First-principles data

Task: estimate the PBEsol result for tetragonal Pd₃Ge (#140).
Answer: calculated band gap 0.00 eV

Task: estimate the r2SCAN+rVV10 result for tetragonal Cu₂Ti (#129).
Answer: density of states within about 0.2 eV of the Fermi level 0.496 states/eV per atom

Q: What does PET-MAD-S 1.6 (machine-learned potential) give for NbMo2Pt (P4/mmm)?
A: The elastic constant C11 is 211.1 GPa, the elastic constant C12 is 260.1 GPa, the elastic constant C13 is 157.2 GPa, the elastic constant C33 is 273.8 GPa and the elastic constant C44 is 65.50 GPa.

Task: estimate the PBEsol result for monoclinic GdSrO₄ (#8) (remark: doubtful: the cells may be in different spin or electronic states, so their differences needn't come from the stated change).
Answer: density of states within about 0.2 eV of the Fermi level 0.512 states/eV per atom

Q: What does PET-OMAD-S (machine-learned potential) give for monoclinic In₂ScYN₄ (#10)?
A: The volume is 12.6 Å³ per atom.

Q: What does PET-OMat-S (machine-learned potential) give for rock-salt CaTe (Fm-3m) (-1.2% biaxial strain in the (001) plane)?
A: The mean lattice thermal conductivity at 300 K is 9.595 W/(m K), the lattice thermal conductivity across the c axis at 300 K is 10.29 W/(m K), the lattice thermal conductivity along the c axis at 300 K is 8.195 W/(m K) and the mean lattice thermal conductivity at 300 K with a single isotope of each element is 9.969 W/(m K).

Q: What does LDA give for CaAgCuSi2 (I-4m2) (remark: without LO-TO splitting)?
A: The top optical phonon is 450 cm⁻¹.

Q: What does PET-OMat-S (machine-learned potential) give for YHfGa6 (P4/mmm)?
A: The volume is 18.6 Å³ per atom.

Q: What does PBEsol give for tetragonal nickel monoboride (#141)?
A: The resistivity at 300 K is 31.1 μΩ cm.
When NiB (Cmcm) is measured, the resistivity is 50 μΩ cm (295 K).

Task: estimate the PBEsol result for InMoO4F (C2/m) (+3% uniaxial strain along [001], other dimensions held).
Answer: energy relative to the unstrained cell 1.103 meV/atom and uniaxial stress, positive in tension 0.684 GPa

Q: What does GW (G0W0@r2SCAN) give for kawazulite (Bi₂Te₂Se) (uniaxially strained by -1.5% along [11̄00])?
A: The calculated smallest direct gap is 0.711 eV.
Experiment gives unstrained Bi2Te2Se (R-3m) a band gap of 0.29 eV (maximum of Bi2Te3-Bi2Se3 solid solutions, near this composition).

Task: estimate the SevenNet-0 (machine-learned potential) result for triclinic SnIn (#2) (remark: doubtful).
Answer: volume 27.8 Å³ per atom